Compound	Space group	System	Theory	Remark	Result	experiment
ZrSnTe4	-	sheet, +1.6% biaxial strain in its plane	r2SCAN+D3(BJ)	-	work function 5.56 eV	-
NaAuO	Cmme	on the lattice of InAuO	DFT-HSE06	-	theoretical band gap 2.60 eV	-
CoNi$_{3}$Si$_{4}$	Pm	(010) in-plane biaxial strain of -1.5%	CHGNet 0.3.0 (machine-learned potential)	doubtful: it relaxed to a cell whose proportions differ from the given one's by over 8%	energy relative to the unstrained cell 1.931 meV/atom; mean in-plane stress, positive in tension -1.754 GPa	-
In2O3	C2/m	+2% biaxial strain in the (100) plane, other dimensions held	DFT-r2SCAN	-	theoretical smallest direct gap 1.403 eV	unstrained In2O3 (cubic, Ia-3): band gap 2.8 eV
ZrTa$_{3}$Si$_{2}$	Pmc2$_{1}$	(001) in-plane biaxial strain of +3%	DFT-PBE	-	lattice constant a 5.303 Å; lattice constant b 6.471 Å; lattice constant c 6.139 Å; density 10.88 g/cm³; mean distance to the nearest neighbour 2.657 Å; shortest distance from Zr to its first shell of neighbours 2.747 Å	-
PdNi$_{3}$Sn$_{4}$	Pm	(100) in-plane biaxial strain of +3%	SCAN	-	density of states within about 0.2 eV of the Fermi level 0.336 states/eV per atom	-
LaAsP$_{2}$	C2/m	(010) in-plane biaxial strain of -3%	DFT-PBE	-	density of states within about 0.2 eV of the Fermi level 0.371 states/eV per atom; energy relative to the unstrained cell 16.08 meV/atom; mean in-plane stress, positive in tension -4.107 GPa	-
NiSc	Pm-3m	+3% biaxial strain in the (001) plane	WC	-	theoretical band gap 0.00 eV	-
Ga$_{2}$CS	P3m1	-	PET-OMat-S (machine-learned potential)	-	lowest optical phonon at the zone centre (negative if imaginary) 98.71 cm⁻¹	-
BiVTe$_{4}$	P2/m	(001) in-plane biaxial strain of -2.4%	PET-OMat-S (machine-learned potential)	doubtful: it relaxed to a cell whose proportions differ from the given one's by over 8%	energy relative to the unstrained cell 4.844 meV/atom; mean in-plane stress, positive in tension -1.083 GPa	-
MgIn$_{3}$	P4/mmm	initial space group P4/mmm	DFT-PBE	doubtful	mean Fermi velocity 9.136 10⁵ m/s	-
MgZnTe$_{2}$	P$\bar{4}$m2	(110) in-plane biaxial strain of +2.4%	DFT-PBE	-	strain normal to the (110) plane -2.976 %	-
GeSi$_{4}$C$_{5}$	I$\bar{4}$	-	revPBE+SOC	-	theoretical smallest direct gap 2.077 eV	-
rhombohedral germanium selenide	-	-	DFT-PBE	-	density 5.321 g/cm³; mean distance to the nearest neighbour 2.674 Å; lattice constant a 3.975 Å; lattice constant c 10.37 Å; mean distance from the Se site to its 3 nearest neighbours 2.674 Å	c = 10.01 Å (powder XRD); GeSe (Pnma): density 5.6 g/cm³
Ag$_{4}$Cr$_{3}$MnO$_{8}$	C2/m	-	PBE+U	-	largest spin moment on one atom 3.930 μB	-
ZrSi2O6	C222	-	PET-OMat-S (machine-learned potential)	-	volume 17.4 Å³/atom	-